Q: What does HSE give for Au substituting for Ag in AgHg2BSe4 (space group I-4) (1 in 4)?
A: The calculated largest energy gap near the Fermi level is 0.445 eV and the calculated energy separation between the highest filled and lowest empty states is 0.445 eV.

Q: What does GGA-PBEsol give for a neutral Sr vacancy defect in Sr₂YAsO₆ (space group #148) (supercell of 30 atoms)?
A: The calculated largest energy gap near the Fermi level is 3.697 eV and the calculated energy separation between the highest filled and lowest empty states is 0.000 eV.

Experiment gives undoped HgO (Pnma) a band gap of 1.9 eV (powder).
Task: estimate the LDA result for a substitutional Bi impurity at the Hg site in montroydite (HgO) (1 out of 16) (remark: doubtful: it relaxed to a cell whose proportions differ from the given one's by over 8%).
Answer: calculated largest energy gap near the Fermi level 0.297 eV and calculated energy separation between the highest filled and lowest empty states 0.000 eV

In experiments on GeSe2 (amorphous), the optical gap is 2.2 eV (optical absorption).
Q: What does HSE give for GeSe2 (space group I-42d)?
A: The calculated largest energy gap near the Fermi level is 2.577 eV and the calculated energy separation between the highest filled and lowest empty states is 2.577 eV.

Task: estimate the r²SCAN result for Se substituting for Sb in BaMg2Sb2 (space group C2/c) (1 in 16).
Answer: calculated largest energy gap near the Fermi level 1.350 eV and calculated energy separation between the highest filled and lowest empty states 0.000 eV

Q: What does DSH give for Ba₂BiSbO₆ (space group #148)?
A: The calculated largest energy gap near the Fermi level is 3.542 eV and the calculated energy separation between the highest filled and lowest empty states is 3.542 eV.

Task: estimate the r²SCAN result for a substitutional Re impurity at the Pt site in MgAgAs-type TiPtGe (1 out of 8).
Answer: calculated largest energy gap near the Fermi level 0.985 eV and calculated energy separation between the highest filled and lowest empty states 0.000 eV

Q: What does HSE give for a substitutional Ta impurity at the Mo site in K₃MoO₃F₃ (space group #146) (14.3% Ta doping)?
A: The calculated largest energy gap near the Fermi level is 3.607 eV, the calculated energy separation between the highest filled and lowest empty states is 1.602 eV, the total spin magnetic moment of the cell is 1 μ_B and the largest local spin magnetic moment μ_spin is 0.350 μ_B.

Task: estimate the GW (G0W0@r2SCAN) result for a neutral O interstitial in Ga3N2P (space group R3) (24-atom cell).
Answer: calculated largest energy gap near the Fermi level 1.531 eV and calculated energy separation between the highest filled and lowest empty states 1.531 eV

Task: estimate the HSE result for a neutral P vacancy (site 6 of 7) in Ga4B3P7 (space group Cm) (42-atom cell).
Answer: calculated largest energy gap near the Fermi level 0.559 eV, calculated energy separation between the highest filled and lowest empty states 0.559 eV, total spin magnetic moment of the cell 1 μ_B and largest local spin magnetic moment μ_spin 0.319 μ_B

When undoped MgMoO4 (C2/m) is measured, the band gap is 4.97 eV (single crystal, optical absorption edge).
Q: What does MGGAC give for a substitutional Pt impurity at the Mg site (site 1 of 2) in beta-MgMoO₄ (1 out of 8)?
A: The calculated largest energy gap near the Fermi level is 1.806 eV and the calculated energy separation between the highest filled and lowest empty states is 1.806 eV.

Task: estimate the HSE result for a neutral Te vacancy defect (site 5 of 5) in a sheet of In₂Ga₄Te₅Se (supercell of 36 atoms).
Answer: calculated largest energy gap near the Fermi level 1.896 eV and calculated energy separation between the highest filled and lowest empty states 1.896 eV